Compound & Symmetry & Theory & Remark & Formation enthalpy [eV/atom] & lab value \\
\hline
tetragonal Ba3STe2 & I4/mmm, no. 139 & r²SCAN & - & -2.2 & - \\
tetragonal Hf2NbSb & P4/mmm, no. 123 & RPA@r2SCAN & - & -0.4 & - \\
trigonal Ca2Au3 & P-3m1, no. 164 & DFT-LDA & doubtful: it includes the strain energy of another functional's geometry & -0.6 & - \\
tetragonal Mg3AuZn2 & P4/mmm, no. 123 & DFT-LDA & doubtful: it includes the strain energy of another functional's geometry & -0.3 & - \\
Ta3Mo2 & R-3m & SevenNet-0 (machine-learned potential) & - & -0.2 & - \\
trigonal Sc2AuGa3 & P3m1, no. 156 & r2SCAN+SOC & - & -0.8 & - \\
rhombohedral Mg4Zn2In & R-3m, no. 166 & HSE & doubtful: it includes the strain energy of another functional's geometry & 0.0 & - \\
monoclinic ZnAl2ZrN4 & Pm, no. 6 & PET-MAD-S 1.6+D3(BJ) (machine-learned potential) & - & -1.3 & - \\
hexagonal NbNi3 & P6_3/mmc, no. 194 & OFR2 & doubtful: it includes the strain energy of another functional's geometry & -0.3 & NbNi3 (Pmmn): formation enthalpy -127.2 kJ/mol, or -0.3296 eV/atom (powder, calorimetry) \\
rhombohedral Ge9C5 & R3m, no. 160 & GGA-PBEsol & - & 0.4 & - \\
LiNbO2 & P63/mmc & RPA@r2SCAN & - & -2.6 & - \\
tetragonal Th4N4BrCl3 & I4mm, no. 107 & LAK & doubtful: it includes the strain energy of another functional's geometry & -2.5 & - \\
monoclinic KNaGe2H6 & Pm, no. 6 & PBEsol+D3(BJ) & doubtful: it includes the strain energy of another functional's geometry & -0.1 & - \\
monoclinic MgMoO4 & P2_1/c, no. 14 & DFT-LDA & - & -2.4 & MgMoO4 (C2/m): formation enthalpy -329.9 kcal/mol (298 K) \\
hexagonal Fe3PbSi2 & P-6m2, no. 187 & GGA-PBEsol & - & 0.0 & - \\
hexagonal Ca2AuCuP2 & P-6m2, no. 187 & r²SCAN & - & -1.0 & - \\
rhombohedral Ta2Nb3W & R-3m, no. 166 & PET-OMat-S (machine-learned potential) & - & 0.1 & - \\
KLiMg3O4 & Cm & BEEF-vdW & - & -2.4 & - \\
V2Ru & I4/mmm & r²SCAN & - & -0.4 & - \\
Al2Te3 & I41md & PET-OMAD-S (machine-learned potential) & - & -0.4 & Al2Te3 (phase not stated): formation enthalpy -78 kcal/mol (298 K, combustion microbomb calorimetry) \\
hexagonal MgZrAu2Si2 & P-6m2, no. 187 & r2SCAN+D3(BJ)-ATM & - & -0.6 & - \\
tetragonal Nb2WAu2 & I4/mmm, no. 139 & LAK & - & -0.1 & - \\
orthorhombic Mg4HgSe2Te3 & Imm2, no. 44 & HSE & - & -1.0 & - \\
orthorhombic CoCuAl2 & Pmc2_1, no. 26 & optB88-vdW & - & -0.3 & - \\